Computed values

formula & symmetry & case & experiment & method & remark & result \\
\hline
B1 CaO & - & (110) slab, 13.7 Å film & bulk CaO (Fm-3m): band gap = 6.9 eV (direct, from optical data) & PBE0@PBE & - & theoretical VBM–CBM gap 4.35 eV \\
monoclinic Bi₃Sb₃Se₄Te₅ & No. 8 & free-standing 2D crystal, 2 layers & - & optB88-vdW & doubtful & E_vac − E_CBM 4.58 eV \\
hexagonal Al₂La₂I & No. 194 & S(I) defect, 25% S & - & PBEsol & - & D(E) averaged from about 0.4 eV below to about 0.4 eV above EF 0.500 states/eV per atom \\
GaAs & - & (110) surface slab, about 8 Å thick & - & LDA & - & E_vac − E_CBM 4.24 eV \\
ZrVC2 & P4/mmm & neutral C vacancy (next to 4 V and 2 Zr), under +1.5% of biaxial strain in the (001) plane, 32-atom cell & - & r2SCAN & - & D(E) averaged from about 0.4 eV below to about 0.4 eV above EF 0.382 states/eV per atom \\
Al2Pd3 & I4/mmm & neutral Pd vacancy (14-fold site), 25-atom cell & - & r2SCAN & - & average outward breathing displacement of the defect's nearest neighbours -0.021 Å; maximum atomic displacement in the host lattice 0.070 Å \\
monoclinic Zr₃S₄Se₂ & No. 12 & free-standing 2D crystal, 1 layer & - & LDA & - & hole effective mass mh* harmonically averaged over directions 0.191 m_0 \\
monoclinic HgSb₄ & No. 14 & (001) slab, 19.1 Å film & - & PET-OMAD-S (machine-learned potential) & - & specific surface energy 0.37 J/m2 \\
cubic Si₃C₅ & No. 215 & - & - & LDA & - & volume per atom 9.1 Å³ per atom \\
orthorhombic In₅NP₃As & No. 44 & (010) slab, 6.1 Å film & - & PBEsol & - & specific surface energy 0.74 J/m2 \\
Al₂CoIr & - & (110) surface slab, about 8 Å thick, with Pt for the outermost Al & - & PBEsol & - & average nearest-neighbor distance 2.495 Å; distance between the outermost atomic planes 6.671 Å; nearest-neighbour separation between a substitutional atom and the host film 2.522 Å \\
trigonal AlIn₂NP₂ & No. 156 & (112̄0) slab, 5.8 Å film & - & PBEsol & - & average nearest-neighbor distance 2.231 Å; film thickness (nucleus to nucleus) 4.689 Å; smallest interatomic separation 2.074 Å \\
InGaSSe & P-6m2 & neutral Ga interstitial, 32-atom cell, from the pure elements & - & PBE+D3(BJ) & doubtful & E_f 1.19 eV \\
orthorhombic WVN₂ & No. 25 & Ti(V) defect, 1 in 8 & - & r2SCAN & - & D(E) averaged from about 0.4 eV below to about 0.4 eV above EF 0.412 states/eV per atom \\
trigonal Zn₂PBr & No. 156 & free-standing 2D crystal, 2 layers & - & PBE+D3(BJ) & doubtful & E_vac − E_CBM 3.94 eV \\
tetragonal PdCs₂Cl₄ & No. 123 & - & a = 7.41, c = 4.676 Å (X-ray powder diffraction) & PBE & - & length of lattice vector a 7.584 Å; c-axis lattice parameter 4.740 Å \\
rhombohedral MoSTe & No. 160 & free-standing 2D crystal, 5 layers & - & PBE+D3(BJ) & - & average nearest-neighbor distance 2.516 Å; distance between the outermost atomic planes 28.77 Å; average layer-to-layer distance 6.344 Å \\
zinc-blende GaN & F-43m & - & GaN (P63mc): volume = 11.52 Å³/atom (diffraction) & PBEsol & - & volume per atom 11.4 Å³ per atom \\
SrCaSn & Pnma & (010) surface, 5.1 Å film & - & PBEsol & - & average nearest-neighbor distance 3.211 Å; film thickness (nucleus to nucleus) 3.256 Å; smallest interatomic separation 3.157 Å \\
Ta2NbC3 & P-3m1 & (10-10) surface, 8.2 Å film & - & PBEsol & - & specific surface energy 3.66 J/m2 \\
Ga2Al2NP3 & C2 & O substituting for N, 1 in 4 & - & MACE-MPA-0+D3(BJ) (machine-learned potential) & - & ΔE_sub -2.30 eV \\
K2PdCl4 & P4/mmm & - & volume = 28.77 Å³/atom (diffraction) & PET-OMAD-S (machine-learned potential) & - & volume per atom 28.5 Å³ per atom \\
BiSb3S2Te4 & P1 & neutral Te-on-Sb antisite (site 2 of 3), 30-atom cell, from the pure elements & - & MACE-MPA-0 (machine-learned potential) & doubtful: it relaxed to a cell whose proportions differ from the given one's by over 8% & E_f 0.77 eV \\
cubic Rb₂TeBr₆ & - & - & - & PBEsol & - & volume per atom 34.4 Å³ per atom \\
wolframite TaInO₄ & No. 13 & (010) slab, 5.8 Å film & - & MACE-MPA-0+D3(BJ) (machine-learned potential) & - & specific surface energy 1.03 J/m2 \\
orthorhombic Al₃BSb₂As₂ & No. 25 & Si(B) defect, 1 in 4 & - & LDA & doubtful & net spin magnetic moment per cell 0.258 Bohr magnetons; largest atomic spin magnetic moment 0.059 Bohr magnetons \\
Pb5S3SeTe & R3m & - & - & MACE-MPA-0 (machine-learned potential) & without LO-TO splitting & highest Γ-point phonon frequency 240 cm^-1 \\
tetragonal AlGaP₂ & No. 115 & (100) slab, 17.3 Å film & - & PET-OMat-S+D3(BJ) (machine-learned potential) & - & specific surface energy 1.10 J/m2 \\
GeSi2C2Sn & P3m1 & neutral Ge vacancy, 24-atom cell, from the pure elements & - & PET-OMat-S (machine-learned potential) & - & E_f 0.87 eV \\
triclinic NbTa₃O₁₀ & No. 1 & - & - & WC & - & hole effective mass mh* harmonically averaged over directions 3.759 m_0 \\
wurtzite CdSe & - & (101̄0) slab, 7.5 Å film & bulk CdSe (P63mc): band gap = 1.8 eV (0 K) & HSE06@PBE & - & theoretical VBM–CBM gap 2.13 eV \\
alpha-Sn & Fd-3m & (001) surface, 6.5 Å film, hydrogen-capped & - & PBEsol & - & z_max − z_min of the non-H nuclei in the slab 4.787 Å; minimum pair distance r_min (H atoms omitted) 2.803 Å \\